Se3Cl2 (P2_1/c, No. 14) was studied in HSE06@PBE, where its computed smallest direct gap equals 2.397 eV.
wurtzite indium(III) arsenide (P6_3mc, No. 186) was studied in HSE, where its computed smallest direct gap equals 0.512 eV. When InAs (wurtzite, P63mc) is measured, the band gap is 0.48 eV (nanostructure, 10 K, polarized photocurrent spectroscopy).
gallium(III) arsenide (F-43m, No. 216) (at the lattice parameters of GaP) was studied in B3LYP, where its computed smallest direct gap equals 2.517 eV. As measured, unstrained GaAs (F-43m) has a band gap of 1.43 eV (bulk).
wurtzite GaN (P63mc) (at 10 GPa) was studied in DFT-LDA, where its computed smallest direct gap equals 2.422 eV. When GaN (P63mc) at ambient pressure is measured, the band gap is 3.4 eV (bulk).
SnPb4S3Te2 (I4mm, No. 107) (+2% uniaxial deformation along [110]) was studied in r²SCAN, where its computed smallest direct gap equals 0.214 eV.
Within HSE03, MgSnCd2O4 (P4mm, No. 99) (at 2.5 GPa) is found to have a computed smallest direct gap of 1.608 eV.
Within TPSS, beta-trisilicon tetranitride is found to have a computed smallest direct gap of 4.575 eV. In the lab, Si3N4 (c (cubic), Fd-3m) shows a band gap of 4.8 eV.
Within HSEsol, ScN (Fm-3m) (on the lattice of InN) is found to have a computed smallest direct gap of 2.108 eV. In experiments on unstrained ScN (rock-salt, Fm-3m), the smallest direct gap is 2.1 eV.
LaBiAl2O6 (R32) was studied in mBJ, where its computed smallest direct gap equals 3.818 eV.
Within TASK, ordered Mg1.5Cd1.5As2 (P-42m, No. 111) is found to have a computed smallest direct gap of 1.031 eV.
Within DFT-LDA, SnPtS4 (P3m1) (+1.6% biaxial strain in the (0001) plane, other dimensions held) is found to have a computed smallest direct gap of 1.274 eV.
Within HSE06@PBE, ZnBeSeTe (Pmm2, No. 25) (+1.2% biaxial strain parallel to (100)) is found to have a computed smallest direct gap of 2.046 eV.
Within HSE, a sheet of AgPb4O4Cl (+1% biaxial strain in its plane) is found to have a computed smallest direct gap of 3.898 eV.
Ba2SnTiO6 (Amm2) (-0.5% biaxial strain in the (001) plane) was studied in GGA-PBEsol, where its computed smallest direct gap equals 2.709 eV.
Within r²SCAN, ordered Mg2Ge0.5Si0.5O4 (F-43m, No. 216) (at the lattice parameters of Mg4SnSiO8) is found to have a computed smallest direct gap of 4.259 eV.
Within HSE06@PBE, PbZrBa2O6 (Fm-3m, No. 225) (-2% biaxial strain parallel to (001)) is found to have a computed smallest direct gap of 4.002 eV.